DFT results

r²SCAN gives V2ZnCu (P4mm) a density of states N(E) averaged over approximately EF ± 0.2 eV of 0.907 states/eV per atom, an average electron speed at the Fermi level of 3.490 10⁵ m/s, a Drude plasma energy ħω_p averaged over directions of 5.074 eV, a Drude plasma frequency for light polarized in the basal plane of 5.844 eV, a Drude plasma energy ħω_p along the c axis of 2.990 eV and a (ρλ)_avg over directions of 7.657 10⁻¹⁶ Ω m².
GFN1-xTB (tight binding) predicts that Be3CdSeTe3 (R3m, No. 160) (remark: without LO-TO splitting) has an ω_max(Γ) of 619 1/cm.
AM05 gives GaInO8W2 (Imm2, No. 44) (pressurized to 4.5 GPa) a density of states N(E) averaged over approximately EF ± 0.4 eV of 0.440 states/eV per atom.
r²SCAN-L predicts that TiCuGa2 (P4/mmm) has a volume of 14.3 Å^3/atom.
PET-MAD-S 1.6 (machine-learned potential) predicts that ZrTiGe2Sb2 (P4mm) has a formation energy of -0.54 eV/atom.
HSE06 predicts that Nb6MoW3 (Amm2) has a computed band-gap energy of 0.00 eV.
HSE06 gives HfZrPb (P4/nmm) a density of states N(E) averaged over approximately EF ± 0.2 eV of 0.598 states/eV per atom.
LDA gives NiGaP (F-43m) an incompressibility of 153 GPa.
r²SCAN+SOC gives B2CaIr2 (Fddd, No. 70) a volume of 14.6 Å^3/atom. Measurements on it find a volume of 14.59 Å³/atom (diffraction).
r²SCAN gives Al2As3Ga2P (Pmm2, No. 25) a formation energy of -0.56 eV/atom.
PBEsol gives AlCHfSc2 (P4/mmm, No. 123) (remark: without LO-TO splitting) an ω_max(Γ) of 585 1/cm.
r²SCAN predicts that PtB2O4 (C2/c) has a formation energy of -1.66 eV/atom.
PET-MAD-S 1.6 (machine-learned potential) gives Al3GaInN5 (R3m, No. 160) an elastic tensor component C44 of 82.57 GPa, a Poisson's ratio (Hill) of 0.265, a calculated Vickers hardness (empirical relation) of 15.33 GPa, a polycrystalline P-wave velocity of 8.138 km s⁻¹, a transverse elastic wave velocity in the polycrystal of 4.601 km s⁻¹ and a Debye temperature derived from elastic moduli of 672.6 K.
optB88-vdW predicts that W (Pm-3n) (+0.5% uniaxial strain along [110]) has a density of states N(E) averaged over approximately EF ± 0.2 eV of 0.319 states/eV per atom.
SevenNet-0 (machine-learned potential) gives ThNF (R-3m) a lowest ω_opt(Γ) (< 0 if imaginary) of 80.56 1/cm.
vdW-DF-cx predicts that C2NbV2 (R-3m, No. 166) has a computed band-gap energy of 0.00 eV.
PET-MAD-S 1.6 (machine-learned potential) gives Ti3Mo3Ge2Si (P-62m) (+1% uniaxial strain along [0001]) (remark: without LO-TO splitting) an ω_max(Γ) of 432 1/cm.
MGGAC gives Li2Na2SeTe (P4mm, No. 99) an average electron effective mass of 0.35 m₀.
Stillinger-Weber (force field) predicts that ordered CdSe0.5Te0.5 (P3m1, No. 156) has a volume of 30.7 Å^3/atom.
PBEsol gives tetragonal KN3 (remark: without LO-TO splitting) an ω_max(Γ) of 2099 1/cm. Experiment gives it a highest zone-centre phonon of 2002 cm⁻¹ (infrared).
PBEsol predicts that Ti3Nb2AlRu6 (C2/m) has a density of states N(E) averaged over approximately EF ± 0.4 eV of 0.469 states/eV per atom, a Voigt–Reuss–Hill shear modulus of 116.3 GPa, a Young's modulus (Voigt–Reuss–Hill average) of 300.9 GPa, a frequency of the highest optical mode at Γ in the computed cell of 330.3 1/cm, a mixing energy relative to TiNbRu2 and TiAlRu2 in the P4/mmm structure of -61.86 meV atom⁻¹ and a Poisson's ratio (Hill) of 0.293.
r²SCAN predicts that BeS2Te2Zn3 (C2, No. 5) has a volume of 22.2 Å^3/atom.
PBEsol gives I4K2Te (I4/mmm, No. 139) a mh* (harmonic average over directions) of 2.380 m₀, a Voigt–Reuss–Hill shear modulus of 4.88 GPa, a Young's modulus (Voigt–Reuss–Hill average) of 12.52 GPa, an elastic tensor component C11 of 26.27 GPa and an elastic tensor component C12 of 5.85 GPa.
PET-OMAD-S (machine-learned potential) gives PbSe2Sn (P4/mmm, No. 123) ((001) biaxial strain, ε = +0.8%) an E_strained − E_unstrained of 1.400 meV atom⁻¹ and a ⟨σ∥⟩ (tension positive) of 1.002 GPa.
HSE06 predicts that CdGeO6Zn3 (R3m, No. 160) (constrained to the CdZn3SnO6 lattice) has a computed minimum direct band gap of 1.306 eV.
LDA gives ordered Hg0.5Mg0.5Se (Pmc2_1, No. 26) (remark: doubtful: it includes the strain energy of another functional's geometry) a formation energy of -0.68 eV/atom.
AM05 predicts that AlCaOY2 (P4/mmm, No. 123) has a computed band-gap energy of 0.00 eV.
MS-B86bl gives AsCuMn (P4/nmm, No. 129) ((001) biaxial strain, ε = -1%) (remark: not the ground state) a total magnetic moment per atom of 1.13 μB/atom.
PBEsol gives AgBHg2Se4 (I-4, No. 82) a formation energy of -0.12 eV/atom.
r²SCAN gives Sc8CuRuRh2 (I4/mmm) a mass density of 5.067 g/cm^3, a mean distance to the closest neighbouring atom of 2.760 angstrom, a lattice parameter a of 4.533 angstrom, a lattice constant c of 23.28 angstrom and a mean distance between the scandium site and the 14 closest atoms of 3.233 angstrom.
DD-RSH-CAM gives BeCd2O3 (Imm2, No. 44) ((001) biaxial strain, ε = -1.6%) a computed band-gap energy of 2.91 eV.
PET-OMAD-S (machine-learned potential) gives CMoNTi (P31m, No. 157) a Voigt–Reuss–Hill shear modulus of 128.2 GPa, a Young's modulus (Voigt–Reuss–Hill average) of 330.9 GPa, an elastic tensor component C11 of 403.4 GPa, an elastic tensor component C12 of 221.1 GPa, an elastic tensor component C13 of 137.9 GPa and an elastic tensor component C33 of 572.8 GPa.